{"compound": "La3CuSiS7", "space_group": "P63", "method": "optB88-vdW", "theoretical largest energy gap near the Fermi level [eV]": 1.729, "theoretical occupied-unoccupied gap [eV]": 1.729}
{"compound": "rhombohedral double perovskite Ba₂BiTaO₆", "system": "Sb atom occupying a Bi lattice site, on 1 of 4 sublattice sites", "method": "revTPSS", "theoretical largest energy gap near the Fermi level [eV]": 2.405, "theoretical occupied-unoccupied gap [eV]": 2.405, "experiment": "Ba2BiTaO6 (R-3): band gap 3.2 eV (film, 40 nm, optical absorption)"}
{"compound": "CdZn6O7", "space_group": "C2", "method": "DFT-r2SCAN", "theoretical largest energy gap near the Fermi level [eV]": 0.871, "theoretical occupied-unoccupied gap [eV]": 0.871}
{"compound": "SbAsTe₃", "space_group": "Pnma", "system": "Bi atom occupying a Te lattice site (next to 1 As and 2 Sb), on 1 of 24 sublattice sites", "method": "HSE06+D3(BJ)", "theoretical largest energy gap near the Fermi level [eV]": 0.386, "theoretical occupied-unoccupied gap [eV]": 0.000}
{"compound": "In₂Se₅", "space_group": "P1", "method": "vdW-DF-cx", "theoretical largest energy gap near the Fermi level [eV]": 0.981, "theoretical occupied-unoccupied gap [eV]": 0.981}
{"compound": "ZrBr₂I₂", "space_group": "P1̄", "system": "Ta atom occupying a Zr lattice site, on 1 of 6 sublattice sites", "method": "r²SCAN+D3(BJ)", "theoretical largest energy gap near the Fermi level [eV]": 1.446, "theoretical occupied-unoccupied gap [eV]": 0.651}
{"compound": "KLaGeSe₄", "space_group": "P2₁", "method": "DFT-HSE06", "theoretical largest energy gap near the Fermi level [eV]": 2.621, "theoretical occupied-unoccupied gap [eV]": 2.621}
{"compound": "GeSiO4", "space_group": "Cmmm", "method": "DFT-HSE06", "theoretical largest energy gap near the Fermi level [eV]": 5.293, "theoretical occupied-unoccupied gap [eV]": 5.293}
{"compound": "In4Al3As4Sb3", "space_group": "Imm2", "system": "neutral As vacancy (site 3 of 4), 28-atom cell", "method": "M05", "remark": "doubtful: a missing or small moment may come from starting with too little spin, or none", "theoretical largest energy gap near the Fermi level [eV]": 0.270, "theoretical occupied-unoccupied gap [eV]": 0.000, "net spin magnetisation per cell [μ_B]": 0.000, "largest atomic spin magnetic moment [μ_B]": 0.000}
{"compound": "TiSn₄S₂Se₈", "space_group": "P3m1", "system": "neutral Se-on-S antisite defect (site 1 of 2), 60-atom supercell", "method": "r²SCAN+D3(BJ)", "remark": "doubtful: the cells may differ in a second way, such as a distortion that only some of them made, so their differences needn't come from the stated change", "theoretical largest energy gap near the Fermi level [eV]": 0.385, "theoretical occupied-unoccupied gap [eV]": 0.385}
{"compound": "ZrGe2Si3N8", "space_group": "Cc", "system": "neutral Ge interstitial, 28-atom cell", "method": "evGW0@PBEsol", "theoretical largest energy gap near the Fermi level [eV]": 2.070, "theoretical occupied-unoccupied gap [eV]": 1.552}
{"compound": "NaTl₃Cu₄Te₂O₁₂", "space_group": "C2/m", "system": "Zn atom occupying a Tl lattice site (site 2 of 2), on 1 of 6 sublattice sites", "method": "DFT-HSE06", "remark": "not the ground state", "theoretical largest energy gap near the Fermi level [eV]": 2.558, "theoretical occupied-unoccupied gap [eV]": 0.055, "net spin magnetisation per cell [μ_B]": 7, "largest atomic spin magnetic moment [μ_B]": 0.732}
{"compound": "Cs₂Li₄AsSb", "space_group": "Pmm2", "method": "HISS", "theoretical largest energy gap near the Fermi level [eV]": 1.471, "theoretical occupied-unoccupied gap [eV]": 1.471}
{"compound": "Pb₅S₂Se₂Te", "space_group": "Cm", "system": "neutral S-on-Se antisite defect (site 2 of 2), 30-atom supercell", "method": "DFT-PBEsol", "theoretical largest energy gap near the Fermi level [eV]": 0.316, "theoretical occupied-unoccupied gap [eV]": 0.316}
{"compound": "HCuOF", "space_group": "P21/c", "system": "neutral O vacancy, 32-atom cell", "method": "RS-DDH", "theoretical largest energy gap near the Fermi level [eV]": 1.862, "theoretical occupied-unoccupied gap [eV]": 1.862, "net spin magnetisation per cell [μ_B]": 0.000, "largest atomic spin magnetic moment [μ_B]": 0.781}
{"compound": "Ca₂AgO₆At", "space_group": "R3", "system": "Se atom occupying an At lattice site, on 1 of 4 sublattice sites", "method": "DFT-PBEsol", "theoretical largest energy gap near the Fermi level [eV]": 1.448, "theoretical occupied-unoccupied gap [eV]": 0.000}
{"compound": "Sn₃PtS₈", "space_group": "R3̄m", "system": "neutral S-on-Sn antisite defect, 24-atom supercell", "method": "r²SCAN+rVV10", "theoretical largest energy gap near the Fermi level [eV]": 0.785, "theoretical occupied-unoccupied gap [eV]": 0.785}
{"compound": "KHBr₂", "space_group": "P6₃/mmc", "system": "neutral H monovacancy, 32-atom supercell", "method": "DFT-PBEsol", "theoretical largest energy gap near the Fermi level [eV]": 3.179, "theoretical occupied-unoccupied gap [eV]": 0.681}
{"compound": "copper(I) tetracyanoborate (CuBC₄N₄)", "space_group": "P4̄3m", "method": "OFR2", "theoretical largest energy gap near the Fermi level [eV]": 3.324, "theoretical occupied-unoccupied gap [eV]": 3.324}
{"compound": "CaScAsO", "space_group": "Pmma", "system": "P substituting for O, 1 in 8", "method": "DFT-HSE06", "theoretical largest energy gap near the Fermi level [eV]": 0.501, "theoretical occupied-unoccupied gap [eV]": 0.000}
{"compound": "barium orthothiosilicate (Ba₂SiS₄)", "space_group": "Ama2", "system": "neutral S-on-Si antisite defect, 28-atom supercell", "method": "DFT-HSE06", "theoretical largest energy gap near the Fermi level [eV]": 2.368, "theoretical occupied-unoccupied gap [eV]": 2.368}
{"compound": "MgGaAlO₄", "space_group": "C2/m", "system": "Ge atom occupying a Ga lattice site, on 1 of 6 sublattice sites", "method": "DFT-HSE06", "theoretical largest energy gap near the Fermi level [eV]": 3.360, "theoretical occupied-unoccupied gap [eV]": 1.008, "net spin magnetisation per cell [μ_B]": 1, "largest atomic spin magnetic moment [μ_B]": 0.242}
{"compound": "LiAg₃Br₄", "space_group": "I4̄2m", "system": "Cd atom occupying a Li lattice site, on 1 of 4 sublattice sites", "method": "DFT-HSE06", "theoretical largest energy gap near the Fermi level [eV]": 2.551, "theoretical occupied-unoccupied gap [eV]": 0.000}
{"compound": "yttrium sesquitelluride (Y₂Te₃)", "space_group": "Fddd", "system": "Sc atom occupying an Y lattice site (site 1 of 2), on 1 of 16 sublattice sites", "method": "DFT-HSE06", "theoretical largest energy gap near the Fermi level [eV]": 1.251, "theoretical occupied-unoccupied gap [eV]": 1.251}
{"compound": "Cd₂GeAs₄", "space_group": "Pnma", "method": "r²SCAN+SOC", "theoretical largest energy gap near the Fermi level [eV]": 0.381, "theoretical occupied-unoccupied gap [eV]": 0.381}
{"compound": "B₅N₃P₂", "space_group": "Imm2", "system": "neutral B-on-P antisite defect, 70-atom supercell", "method": "SCAN0", "theoretical largest energy gap near the Fermi level [eV]": 1.876, "theoretical occupied-unoccupied gap [eV]": 1.876}
{"compound": "Cs₆Li₉S₂Br₁₃", "space_group": "Cm", "system": "near configuration", "method": "DFT-HSE06", "theoretical largest energy gap near the Fermi level [eV]": 3.811, "theoretical occupied-unoccupied gap [eV]": 3.811, "E(pair) − E(isolated defects) [eV]": -2.154}
{"compound": "TeSe₃O", "space_group": "P1", "system": "I atom occupying a Se lattice site (site 4 of 6), on 1 of 18 sublattice sites", "method": "CAM-B3LYP", "remark": "doubtful: a hybrid seldom loses a moment, so this one has probably kept a false state from its start", "theoretical largest energy gap near the Fermi level [eV]": 1.670, "theoretical occupied-unoccupied gap [eV]": 0.000, "net spin magnetisation per cell [μ_B]": 0.000, "largest atomic spin magnetic moment [μ_B]": 0.000}
{"compound": "SrBi₂O₆", "space_group": "P3̄1m", "system": "neutral Sr-on-Bi antisite defect, 27-atom supercell", "method": "DFT-PBEsol", "theoretical largest energy gap near the Fermi level [eV]": 1.208, "theoretical occupied-unoccupied gap [eV]": 0.000, "experiment": "undoped SrBi2O6 (P-31m): optical gap 2.0 eV (diffuse reflectance)"}
{"compound": "open-framework elemental silicon (Si24)", "space_group": "Cmcm", "system": "Be at a substitutional site (site 2 of 3), 1.67% Be substitution", "method": "DFT-r2SCAN", "remark": "doubtful: the moment doesn't fit the electron count, so bands are partly filled on this k-mesh", "theoretical largest energy gap near the Fermi level [eV]": 0.206, "experiment": "undoped Si (orthorhombic o-Si24 (CAS zeolite type), Cmcm): band gap 1.3 eV (quasidirect, approximate)"}
{"compound": "ordered Ga₀.₇₅Al₀.₂₅P", "space_group": "C222₁", "system": "Pb atom occupying an Al lattice site, on 1 of 8 sublattice sites", "method": "DFT-HSE06", "theoretical largest energy gap near the Fermi level [eV]": 1.584, "theoretical occupied-unoccupied gap [eV]": 0.000}
{"compound": "Na₂SrThTe₄", "space_group": "P2/m", "method": "DFT-HSE06", "theoretical largest energy gap near the Fermi level [eV]": 1.928, "theoretical occupied-unoccupied gap [eV]": 1.928}